Calculated properties

- orthorhombic SiGe (#44), neutral Ge vacancy (next to 2 Ge and 2 Si), Ge-rich limit, 32-atom supercell: SevenNet-0 (machine-learned potential) E_form 1.75 eV
- rhombohedral CoO8Cl2 (#148): HSE largest local magnetic moment (spin contribution) 2.720 μB
- monoclinic TlHF2 (#12): optPBE-vdW (remark: doubtful) m_h* (harmonic average over directions) 3.148 m_e
- CaNb6Sn6 (P6/mmm), Cd substituting for Sn (site 1 of 3), 1 in 12: r²SCAN DOS near E_F (about ±0.4 eV) 0.578 states/eV per atom
- Hf3Ti2N5 (I4/mmm), (110) surface, 8.8 Å film: r²SCAN average nearest-neighbor distance 2.105 Å, separation of the film's two opposite outermost atomic planes 6.763 Å, shortest nearest-neighbor distance 1.989 Å
- orthorhombic ZnSe (zinc(II) selenide) (#21): PBEsol+D3 volume per atom 20.2 Å³ per atom; vs experiment: ZnSe (F-43m): volume = 22.55 Å³/atom (diffraction)
- Hf4NbS10 (C2/m), Cl substituting for S (site 3 of 5), 1 in 30: HSE06+D3(BJ) (remark: doubtful: the cells may differ in a second way, such as a distortion that only some of them made, so their differences needn't come from the stated change) DOS near E_F (about ±0.4 eV) 0.089 states/eV per atom
- K2PuCl6 (C2/m), (110) surface, 17.6 Å film: MACE-MPA-0 (machine-learned potential) γ_surf 0.00 J/m2
- hexagonal Hf4AlC2Sb (#187), Cd-for-Sb substitution, 1/4 substitution: GGA-PBEsol substitution energy E_sub 0.19 eV
- monoclinic TlCuBiCl6 (#5), neutral interstitial O atom, periodic cell with 27 atoms: HSE (remark: doubtful) calculated largest energy gap near the Fermi level 2.210 eV
- rhombohedral Ga5NP3As (#160): GGA-PBEsol c44 44.36 GPa, Poisson's ratio (Voigt–Reuss–Hill average) 0.276, Vickers hardness predicted by an empirical model 6.992 GPa, polycrystalline longitudinal elastic wave velocity v_l 5.653 km/s, v_t (polycrystal) 3.144 km/s, Θ_D (elastic) 392.0 K
- monoclinic NbW2S5Te (#8), 2D form, number of layers: 2: r²SCAN+D3(BJ) DOS near E_F (about ±0.2 eV) 0.333 states/eV per atom